First-principles data

We ran an estimate of Ce³⁺'s light (PBEsol ΔSCF and a learned potential's force constants) on YMgPO2N2 (space group Pnma, No. 62) and found that its estimated Stokes shift of Ce³⁺ is 0.24 eV and its estimated width of each of Ce³⁺'s two emission bands at 300 K is 222 meV.